{"compound": "K2Li2ZrSe4", "space_group": "C2/m", "method": "DFT-r2SCAN", "remark": "doubtful", "mean electronic relative permittivity": 5.561, "long-wavelength refractive index (mean over directions)": 2.358}
{"compound": "TiAuZn", "space_group": "P4mm", "method": "r2SCAN+rVV10", "volume [Å³ per atom]": 16}
{"compound": "Ga2SeTe2", "space_group": "Cc", "system": "-0.5% biaxial strain in the (010) plane", "method": "sX-LDA", "calculated smallest direct gap [eV]": 1.673, "observed": "unstrained Ga2SeTe2 (defect zincblende with ordered vacancy planes, F-43m): band gap = 1.22 eV (optical transmission and reflectance)"}
{"compound": "SrHSBr", "space_group": "P63mc", "method": "DFT-PBEsol", "remark": "doubtful: it relaxed to a cell whose proportions differ from the given one's by over 8%", "lowest optical phonon at the zone centre (negative if imaginary) [cm⁻¹]": 29.22}
{"compound": "ScYPt2", "space_group": "Amm2", "method": "DFT-r2SCAN", "density of states within about 0.2 eV of the Fermi level [states/eV per atom]": 0.697, "mean Fermi velocity [10⁵ m/s]": 4.307, "Drude plasma energy (mean over directions) [eV]": 4.599, "resistivity times mean free path, ρλ (mean over directions) [10⁻¹⁶ Ω m²]": 12.23}
{"compound": "Zn6S5Te", "space_group": "Cm", "system": "+1% uniaxial strain along [010]", "method": "DFT-PBEsol", "volume [Å³ per atom]": 21}
{"compound": "Y2AuAg3", "space_group": "P4mm", "method": "DFT-r2SCAN", "density of states within about 0.2 eV of the Fermi level [states/eV per atom]": 0.367}
{"compound": "BaInGeH", "space_group": "P3m1", "method": "DFT-HSE06", "calculated band gap [eV]": 0.8}